Computed values

| formula | space group | case | method | result | experiment |
|---|---|---|---|---|---|
| Cr₂SbTe₆ | P3̄1m | - | LDA | atomic volume 26 Å³/atom | - |
| AcBiK₂Te₄ | P2/m | - | B3LYP | computed VBM–CBM gap 2.4 eV | - |
| In₄SnTe₄ | Pa3̄ | - | BEEF-vdW | computed VBM–CBM gap 0.5 eV | - |
| Co₃IrNi | Imm2 | +2% (010) biaxial strain, out-of-plane dimension fixed | GGA-PBEsol | DOS near EF (about ±0.4 eV) 1.359 states/eV per atom; largest single-site spin moment (m_max) 1.674 Bohr magnetons; strain energy Es 14.79 meV atom⁻¹; average in-plane stress (tensile positive) 10.28 GPa | - |
| RuCu4Ag4 | I4/mmm | - | r²SCAN | magnetic moment per atom 0.2 μ_B/atom | - |
| GeSi₅ | C222 | under biaxial strain of +1.5% in the (001) plane | HSE | computed Eg^dir 1.007 eV; directionally averaged hole effective mass (harmonic mean) 0.208 m0; strain energy Es 4.900 meV atom⁻¹; average in-plane stress (tensile positive) 2.573 GPa | - |
| CoRuSc₄ | P4/mmm | under biaxial strain of +1.5% in the (001) plane | r²SCAN | DOS near EF (about ±0.2 eV) 0.367 states/eV per atom; spin polarization near the Fermi level 67.77 %; largest single-site spin moment (m_max) 1.362 Bohr magnetons | - |
| C14H6Br2O2 | P-1 | - | rVV10 | atomic volume 11 Å³/atom | volume 11.91 Å³/atom (100 K, diffraction) |